ZrPt$_{12}$In$_{3}$ in P4/mmm by LDA -> electronic density of states near the Fermi level (within about 0.4 eV) 0.590 states/eV per atom
scheelite-type RbO$_{4}$I(001) slab, 6.5 Å thick layer by PBEsol -> E$_{vac}$ − E$_{CBM}$ 4.96 eV
Ti$_{5}$VRh$_{6}$ in Immm by PET-OMat-S (machine-learned potential) -> bulk modulus B$_{0}$ 188 GPa
TiNb$_{3}$Co$_{4}$Cu$_{2}$ in Amm2 by vdW-DF2 -> electronic density of states near the Fermi level (within about 0.4 eV) 0.877 states/eV per atom
Li$_{4}$Sr$_{4}$Bi$_{3}$Sb in I4mm by PBEsol -> calculated electronic band gap 0.60 eV
Mo$_{3}$S$_{4}$ in R$\bar{3}$, B$_{S}$ center (4-fold site), on 1 of 16 sublattice sites by LDA (remark: doubtful: it includes the strain energy of another functional's geometry) -> substitutional energy 3.96 eV
Hf2Al5Ga in C222 by HSE06 (remark: doubtful: it includes the strain energy of another functional's geometry) -> enthalpy of mixing ΔH$_{mix}$ from the I4/mmm end members HfGa$_{3}$ and HfAl$_{3}$ 3.244 meV/atom
Cd$_{5}$S$_{2}$Se$_{2}$Te(010) slab in Cm, 4.3 Å thick layer by r2SCAN+SOC (remark: doubtful: it includes the strain energy of another functional's geometry) -> surface formation energy 0.30 J m⁻²
SrYIr4 in F-43m, Sc substituting for Y, 1 in 4 by PBEsol+SOC -> electronic density of states near the Fermi level (within about 0.4 eV) 0.814 states/eV per atom
MoVSe4 in Pmma, Bi substituting for Se (next to 1 Mo and 2 V), 1 in 16 by r²SCAN (remark: doubtful: it includes the strain energy of another functional's geometry) -> substitutional energy 1.80 eV
Li$_{3}$TaO$_{4}$ in C2/m by r²SCAN -> cell volume per atom 9.3 A^3/atom; vs measured: Li3TaO4 (C2/c): volume 9.43 Å³/atom (293 K, diffraction)
CaPdSeO$_{6}$(11$\bar{2}$0) slab in P312, 10.0 Å thick layer by PBEsol -> E$_{vac}$ − E$_{CBM}$ 5.93 eV
ilmenite CdSnO$_{3}$ in R$\bar{3}$ by MGGAC -> calculated largest gap near E$_{F}$ 2.130 eV, calculated occupied-unoccupied gap 2.130 eV; vs measured: band gap 3.07 eV (ilmenite)
ZrTi2Ru3 in P4/mmm, (110) surface, 8.8 Å film by r²SCAN -> average nearest-neighbour interatomic distance 2.597 Å, film thickness measured between the outermost atomic centers 7.085 Å, separation of the closest pair of atoms 2.517 Å
In$_{3}$AlNP$_{3}$ in R3m, V$_{P}^{×}$ center (site 2 of 6), supercell size: 48 atoms by LDA -> calculated occupied-unoccupied gap 0.000 eV
SrNbO3 in R-3c by PBEsol -> cell volume per atom 12.9 A^3/atom; vs measured: SrNbO3 (Pnma): volume 13.07 Å³/atom (diffraction)
LaYBi in P4/nmm, (100) surface, 4.6 Å film by LDA -> electronic density of states near the Fermi level (within about 0.2 eV) 1.705 states/eV per atom
MnSbS$_{2}$Cl in Pnma by HSE06 (remark: not the ground state) -> largest atomic spin magnetic moment 4.567 μB
MgSn$_{4}$Te$_{5}$(11$\bar{2}$0) slab in R$\bar{3}$m, 4.4 Å thick layer by vdW-DF-cx -> VBM depth below vacuum 4.98 eV
Hf3TaAl2C2 in P3m1, Y substituting for Hf (site 2 of 3), 1 in 12 by MS-PBEl (remark: doubtful: it includes the strain energy of another functional's geometry) -> substitutional energy 1.42 eV
TiSnS$_{3}$Se in Pm by HSE06+D3 -> mean interlayer spacing ⟨d⟩ 6.078 Å
Hg$_{2}$SnGeAs$_{4}$ in I$\bar{4}$, Ga$_{Hg}$ center (site 1 of 2), on 1 of 8 sublattice sites by HSE06 -> calculated occupied-unoccupied gap 0.000 eV
Y$_{3}$CuAl$_{3}$Ge$_{2}$ in P31m, V$_{Y}^{×}$ center, 27-atom supercell, elemental reference states by vdW-DF3-opt2 (remark: doubtful: it includes the strain energy of another functional's geometry) -> formation energy 3.10 eV
PtSbSe in P3m1, Mo$_{Sb}$ center, on 1 of 9 sublattice sites by r2SCAN+D3(BJ)+SOC (remark: doubtful: it includes the strain energy of another functional's geometry) -> substitutional energy 1.51 eV